Simulation summary

- yttrium scandium nitride YSc₂N₃ (space group I4/mmm, #139), +2.4% biaxial strain parallel to (001), zero out-of-plane strain: HSEsol calculated lowest direct bandgap 1.338 eV
- ordered Ta₀.₅Nb₀.₅Si (space group R3̄m, #166), external pressure of 4 GPa: PBEsol DOS within ~0.2 eV of EF 0.625 states/eV per atom, average band velocity magnitude at EF 5.081 10⁵ m/s
- intermetallic Ir₁₁Ni (space group P6̄m2, #187): GFN1-xTB (tight binding) (remark: without LO-TO splitting) highest Γ-point phonon frequency 124 cm^-1
- ZrBeSi (space group P63/mmc), -0.75% biaxial strain in the (10-10) plane: r2SCAN minimum optical phonon frequency ω_min at the Γ point (imaginary modes negative) 184.6 cm^-1
- ordered Sn₀.₅Ge₀.₅S₀.₅Se₀.₅ (space group Pm, #6): LDA (remark: doubtful: it includes the strain energy of another functional's geometry) formation energy per atom -0.37 eV/atom
- ordered Ge₀.₅Si₀.₅O₂ (space group Cmmm, #65): PBE0 calculated bandgap 5.31 eV
- c-BP, -3% uniaxial strain parallel to [110]: r2SCAN cell volume per atom 11.4 Å3/atom; vs measured: unstrained BP (F-43m): volume = 11.68 Å³/atom (diffraction)
- V3Co (space group Pm-3n): PBE cell volume per atom 12.6 Å3/atom
- cubic BaMoO₃: CHGNet 0.3.0 (machine-learned potential) bulk elastic modulus 116 GPa
- NbSe₂Br₂ (space group C2/m, #12), +3.6% biaxial strain parallel to (001), zero out-of-plane strain: r²SCAN+D3(BJ)-ATM (remark: doubtful) ⟨ε∞⟩ 6.194, long-wavelength index of refraction (isotropic average) 2.489
- silver copper antimonide AgCu₂Sb (space group F4̄3m, #216), external pressure of 2 GPa: PBEsol calculated bandgap 0.00 eV
- rhombohedral BaTiO3 (space group R3m): PBEsol relative energy vs. the P4mm polymorph -1.37 meV atom⁻¹
- β-TaNO (space group P2₁/c, #14), +1.5% strain along [100], no Poisson relaxation: PBE (remark: doubtful) mh* (harmonic average over directions) 1.172 m0
- GeBi₂Te₄, two-dimensional crystal: PET-OMat-S (machine-learned potential) formation energy per atom -0.16 eV/atom
- magnesium platinum arsenide MgPtAs₂ (space group R3m, #160): MS2 DOS within ~0.2 eV of EF 0.554 states/eV per atom, average band velocity magnitude at EF 4.549 10⁵ m/s
- Li₂TaSbO₆ (space group R3̄, #148): PBE+U mh* (harmonic average over directions) 2.041 m0
- fcc LaH₃, +1% uniaxial strain parallel to [110]: MACE-MPA-0 (machine-learned potential) minimum optical phonon frequency ω_min at the Γ point (imaginary modes negative) 359.1 cm^-1
- ordered Ta₀.₅Nb₀.₅C (space group Pmma, #51): PBE cell volume per atom 13.2 Å3/atom
- GaAl₂PAs₂ (space group Imm2, #44): PBE calculated lowest direct bandgap 1.517 eV
- ordered Hf₀.₅Ti₀.₅F₄ (space group P2, #3): PBE+D3(BJ) calculated density 4.270 g cm⁻³, nearest-neighbor distance averaged over all atoms 1.887 Å, a 5.084 Å, b-axis length 6.010 Å, lattice parameter c 5.111 Å, ∠(a, c) of the conventional cell 109.6 degrees
- ordered Ga₀.₂₅Al₀.₇₅N (space group Cm, #8): r2SCAN a 11.44 Å, b-axis length 3.125 Å, lattice parameter c 5.410 Å, calculated density 4.029 g cm⁻³, nearest-neighbor distance averaged over all atoms 1.894 Å, ∠(a, c) of the conventional cell 118.2 degrees
- Nb2CSi (space group R-3m): PBEsol cell volume per atom 13.9 Å3/atom
- barium gadolinium bromide BaGdBr₅ (space group C2/c, #15): PBE+U cell volume per atom 31.6 Å3/atom
- SrEu2Cd8Sn3 (space group Pnnm): PBE+U formation energy per atom -0.34 eV/atom
- intermetallic NiAl (space group R3̄m, #166), +0.8% biaxial strain parallel to (0001): LDA cell volume per atom 11.8 Å3/atom; vs measured: unstrained NiAl (Pm-3m): volume = 11.96 Å³/atom (diffraction)
- intermetallic VMnNiSn (space group F4̄3m, #216), external pressure of 16 GPa: PBE a 5.895 Å, calculated density 9.186 g cm⁻³, nearest-neighbor distance averaged over all atoms 2.553 Å, Sn-site bond length averaged over the 8 nearest neighbours 2.553 Å
- scandium indium gallium nitride Sc₃InGa₂N₆ (space group C2, #5): r2SCAN cell volume per atom 11.0 Å3/atom
- magnesium zinc oxide MgZn₅O₆ (space group P3m1, #156): PBE a 3.291 Å, lattice parameter c 15.83 Å, calculated density 5.003 g cm⁻³, nearest-neighbor distance averaged over all atoms 2.000 Å, shortest center-to-vertex distance in the Mg coordination polyhedron 1.985 Å, largest Mg–ligand distance in the first coordination shell 1.998 Å
- strontium calcium titanium oxide Sr₂CaTi₂O₇ (space group I4mm, #107), +1.5% biaxial strain parallel to (100): revPBE me* 0.62 m0
- wurtzite AlAs (space group P63mc): WC calculated bandgap 1.62 eV; vs measured: AlAs (zincblende, F-43m): band gap = 2.15 eV (300 K, indirect)
- zirconium niobium chromium nitride ZrNb₄CrN₆ (space group P3m1, #156): PBEsol cell volume per atom 10.3 Å3/atom
- ordered PbSn₀.₅Ge₀.₅ (space group P4̄m2, #115), -1% uniaxial strain parallel to [110]: r2SCAN cell volume per atom 35.2 Å3/atom